Calculated properties

TaYO4 (space group Cmc2_1, orthorhombic) by DFT-HSE06 → volume 13.2 Å³/atom; vs experiment: TaYO4 (P2/c): volume = 12.25 Å³/atom (diffraction)
NaZnSb (space group F-43m) by DFT-PBEsol → volume 24.4 Å³/atom; vs experiment: NaZnSb (P4/nmm): volume = 24.61 Å³/atom (diffraction)
HfMg2O4 (space group C2/m, monoclinic) by SevenNet-l3i5 (machine-learned potential) → volume 13.1 Å³/atom
Sn3S4Se2 (space group C2/m, monoclinic) by rev-vdW-DF2 → volume 24.7 Å³/atom
GeSi2C3 (space group Cm), -1% biaxial strain in the (001) plane by GFN1-xTB (tight binding) → volume 11.8 Å³/atom
Nb4Hf (space group Fmmm, orthorhombic) by DFT-r2SCAN → volume 18.8 Å³/atom
GaIn4P4As (space group I-4m2, tetragonal), P = 1 GPa by DFT-r2SCAN → volume 24.8 Å³/atom
CuW2Ta2 (space group I4/mmm, tetragonal) by DFT-PBEsol → volume 15.7 Å³/atom
AlGa2In3Sb6 (space group Pmm2, orthorhombic) by PET-OMat-S (machine-learned potential) → volume 33.2 Å³/atom
AgAcOTe (space group P4/nmm, tetragonal) by TM → volume 22.9 Å³/atom
GaZn2LiSe4 (space group I-42m, tetragonal) by HISS → volume 22.8 Å³/atom
ordered Sr0.5Ca0.5Te (space group P4/mmm, tetragonal) by PET-MAD-S 1.6+D3(BJ) (machine-learned potential) → volume 34.4 Å³/atom
TiTaGaC (space group P-3m1), +3% biaxial strain in the (0001) plane by DFT-HSE06 → volume 14.4 Å³/atom
GaNiLa2 (space group R3m, rhombohedral) by DFT-PBEsol → volume 22.8 Å³/atom
Cr3Co4Ge2 (space group P-3m1) by DFT-PBEsol → volume 11.3 Å³/atom
ZnSnSe2 (space group R3m, rhombohedral), P = 1 GPa by vdW-DF2 → volume 30.4 Å³/atom
ZrHfCB (space group P4/mmm, tetragonal) by PET-OMAD-S (machine-learned potential) → volume 13.2 Å³/atom
W3SSe5 (space group P3m1, trigonal) by DFT (LDA) → volume 19.2 Å³/atom
ZnMg3S2Te2 (space group Pmm2, orthorhombic) by PET-MAD-S 1.6 (machine-learned potential) → volume 26.7 Å³/atom
MgCaGe (space group P4/nmm, tetragonal) by DFT-HSE06 → volume 23.8 Å³/atom
InBiSb2Se6 (space group Imm2, orthorhombic) by PET-OMAD-S (machine-learned potential) → volume 25.5 Å³/atom
rutile SnO2 (space group P4_2/mnm, tetragonal), uniaxial [001] strain of +2.4% by PET-OMAD-S (machine-learned potential) → volume 12.3 Å³/atom; vs experiment: unstrained SnO2 (P42/mnm): volume = 11.92 Å³/atom (diffraction)
AgCaP (space group P6_3/mmc, hexagonal) by PET-MAD-S 1.6 (machine-learned potential) → volume 20.8 Å³/atom; vs experiment: AgCaP (P-62m): volume = 19.93 Å³/atom (diffraction)
Au2CrO2 (space group P-3m1), -1% biaxial strain in the (0001) plane by DFT-PBEsol → volume 12.6 Å³/atom